Calculated properties

crystal  space group  system  method  volume [Å³/atom]  measured
Cd2 S1 Te1  Pmn2_1  1.5 GPa  DFT-PBEsol  28.2  -
zinc silicon arsenide (ZnSiAs2)  R3m  -  PET-OMat-S (machine-learned potential)  22.6  -
Ca2In4S5O3  Cm  -  SevenNet-0+D3(BJ) (machine-learned potential)  19.3  -
Hg1 Na1 Sb1 Te4  I-4  -  DFT (r2SCAN)  40.5  -
BaLiBSe3  C2/m  at 6 GPa  MACE-MPA-0 (machine-learned potential)  22.1  -
Cd1 In1 P1 Se1  R3m  -3% uniaxial strain parallel to [0001]  DFT-PBEsol  26.3  -
PdSb2  Fm-3m  -  optB88-vdW  24.4  PdSb2 (Pa-3): volume 22.45 Å³/atom (diffraction)
N1 Nb1 V1  P4/nmm  -  hybrid DFT (HSE06)  11.4  -
Au1 Cu1 Rb2 Se2  C2/m  -2% uniaxial strain parallel to [001]  DFT (LDA)  30.9  -
Cu2 Pt1  P-62m  -  hybrid DFT (HSE06)  13.6  -
BaCuAlSi2  I-4m2  -  DFT (LDA)  18.8  -
MgHgSe2  I-42d  -1% uniaxial strain along [001]  TM  27.4  -
As1 S2 Sc3 Se4  Cm  +0.75% uniaxial strain parallel to [010]  r2SCAN+D3(BJ)  22.8  -
SrLaPd2Sb2  P-3m1  -  SevenNet-l3i5 (machine-learned potential)  26.5  -
BaCuSn  P63/mmc  -  vdW-DF-C09  29.1  -
Nb1 Ni2 Si2  I4/mmm  -  vdW-DF2  13.8  -
HfAgPtZn  I-4m2  -  DFT (r2SCAN)  16.7  -
Br4 Cl2 Rb2 Zr1  C2/m  -  DFT-PBEsol  31.6  -
Li2Sr2PAs  P-6m2  -  DFT (r2SCAN)  23.0  -
NbS2  R-3m  -1% biaxial strain in the (0001) plane  r2SCAN+D3(BJ)  19.5  -
Ag1 Ge1 Sb1  F-43m  -  DFT-PBEsol  22.8  -
beta-CuCNS  P6_3mc  -  WC  16.8  CuCNS (Pbca): volume 16.53 Å³/atom (diffraction)
Be1 Hg3 S2 Se2  Fmm2  ε_biax = +2% in the (001) plane  r2SCANh  24.2  -
C3 Hf1 Mo2  P-3m1  -  AM05  10.7  -
CdAl2SeTe3  P1  -1.5% uniaxial strain along [010]  PET-OMat-S (machine-learned potential)  31.9  -
Ge3 Sn1  P3m1  -3% uniaxial strain parallel to [11-20]  DFT-PBEsol  25.2  -
L12 TaRh3  Pm-3m  +2.4% uniaxial strain along [001]  DFT (LDA)  14.1  unstrained TaRh3 (Pm-3m): volume 14.38 Å³/atom (diffraction)
Al1 In1 Li2 Se4  I-42m  -  DFT-PBEsol  24.1  -
Ag1 Cu1 Ti4  Cmmm  -  DFT-PBEsol  15.8  -
Au1 Cu1 Pt2  P4mm  -  PET-OMAD-S (machine-learned potential)  14.6  -
molybdenum trioxide-II  -  -  r2SCAN+rVV10  12.3  MoO3 (Pnma): volume 12.69 Å³/atom (diffraction)
chalcopyrite magnesium silicon phosphide  I-42d  -1% uniaxial strain parallel to [110]  SevenNet-0 (machine-learned potential)  21.2  unstrained MgSiP2 (I-42d): volume 20.65 Å³/atom (diffraction)